Ba$_{2}$YTaO$_{6}$ (space group Fm$\bar{3}$m) by PBE (remark: doubtful) => lowest optical phonon frequency at Γ (imaginary shown as negative) -86.23 cm-1
BaAl$_{2}$ZrO$_{6}$ (space group Imm2) by r2SCAN => average electron effective mass 1.54 m₀
MnCoP (space group Pnma) by r2SCAN+rVV10 => N(E) within ~0.4 eV of E$_{F}$ 0.316 states/eV per atom, spin polarisation near the Fermi level -26.97 %, maximum spin magnetic moment on a single atom 3.081 μB
Hf5SiN8 (space group R-3m) by PBE => calculated VBM–CBM gap 1.16 eV
Ge3Si (space group P3m1), -3% biaxial strain in the (0001) plane by PBE => strain perpendicular to the (0001) plane 0.951 %
layered lithium cobaltate by SevenNet-0 (machine-learned potential) => volume per atom 8.2 Å^3/atom; vs observed: volume = 8.04 Å³/atom (298 K, diffraction)
AlBN$_{2}$ (space group P3m1) by GW (G0W0@PBEsol) => calculated VBM–CBM gap 5.44 eV
In$_{2}$GeSiO$_{7}$ (space group Cm) by PBEsol => volume per atom 12.5 Å^3/atom
FeCo$_{2}$Ni$_{3}$ (space group P2/m), ε$_{biax}$ = +0.5% in the (001) plane by MACE-MPA-0 (machine-learned potential) => volume per atom 11.2 Å^3/atom
TiAlN2 (space group R3m) by PET-MAD-S 1.6 (machine-learned potential) => stiffness matrix element C44 90.01 GPa, ν$_{H}$ 0.276, longitudinal acoustic velocity (polycrystalline average) 9.369 km s⁻¹, polycrystalline shear wave velocity 5.215 km s⁻¹, Debye temperature derived from elastic moduli 770.9 K
Sn$_{2}$SrCaZr$_{4}$O$_{12}$ (space group I4/mmm) by LDA => calculated min. direct gap 3.089 eV
CoPtGeSi (space group Pmn2$_{1}$) by LDA => E$_{f}$ -0.55 eV atom⁻¹